Task: estimate the PBEsol result for Mg2Nb2S7 [C2/m].
Answer: V/N 24.1 Å^3/atom

Task: estimate the BEEF-vdW result for In4AuSb2As3 [Imm2].
Answer: V/N 32.0 Å^3/atom

Q: What does PBEsol give for BaPtZn [P63/mmc] (-1% axial strain in the [11-20] direction)?
A: The V/N is 25.0 Å^3/atom.

Q: What does r2SCAN+rVV10 give for W2OF8 [C2/m] (biaxial ε∥ = +3.6%, (001) plane)?
A: The V/N is 16.1 Å^3/atom.

Q: What does r2SCAN give for MgSnAs2 [Pna21]?
A: The V/N is 27.7 Å^3/atom.

Q: What does HSE06 give for Pd5SnSi [P4/mmm]?
A: The V/N is 15.6 Å^3/atom.

Q: What does WC give for ScPdP [F-43m]?
A: The V/N is 17.4 Å^3/atom.

Task: estimate the PET-OMAD-S (machine-learned potential) result for rock-salt YSb [Fm-3m].
Answer: V/N 28.6 Å^3/atom
Measurements on YSb (Fm-3m) find a volume of 29.28 Å³/atom (diffraction).